Calculated properties

HISS run on Cu2HgSiS4 [Pmn21], Cu-site Sb (Sb_Cu), site fraction 1/8 finished: theoretical largest energy gap near the Fermi level = 1.771 eV, theoretical HOMO-LUMO gap = 1.771 eV
hybrid DFT (HSE06) run on Fr2NaRhF6 [Fm-3m], O substituting for F, 1 in 18 finished: theoretical largest energy gap near the Fermi level = 1.913 eV, theoretical HOMO-LUMO gap = 0.000 eV, net spin magnetization integrated over the cell = 1 μB, highest spin magnetic moment among all atomic sites = 0.587 μB
DFT (r2SCAN) run on Ca2Al2O5 [Ima2] finished: theoretical largest energy gap near the Fermi level = 4.342 eV, theoretical HOMO-LUMO gap = 4.342 eV
DD-RSH-CAM run on ScZnRhO4 [Imma], Pb substituting for Rh, 1 in 4 finished: theoretical largest energy gap near the Fermi level = 1.111 eV, theoretical HOMO-LUMO gap = 1.111 eV, net spin magnetization integrated over the cell = 1 μB, highest spin magnetic moment among all atomic sites = 0.198 μB
PBEsol+D3(BJ) run on Cd6S5Se [R3], neutral S self-interstitial (S_i), 24 atoms/cell finished: theoretical largest energy gap near the Fermi level = 0.698 eV, theoretical HOMO-LUMO gap = 0.698 eV
mBEEF run on KNaAu2Se2 [Amm2], neutral Au-on-K antisite, 24-atom cell finished: theoretical largest energy gap near the Fermi level = 2.112 eV, theoretical HOMO-LUMO gap = 2.112 eV
WC run on chalcopyrite CdSiP2, Cd-site Ru (Ru_Cd), site fraction 1/8 finished: theoretical largest energy gap near the Fermi level = 0.253 eV, theoretical HOMO-LUMO gap = 0.000 eV; vs experimental value: undoped CdSiP2 (chalcopyrite, I-42d): band gap 2.34 eV (single crystal, 300 K, optical absorption edge)
hybrid DFT (HSE06) run on KCaCl3 [Cmcm] finished: theoretical largest energy gap near the Fermi level = 6.836 eV, theoretical HOMO-LUMO gap = 6.836 eV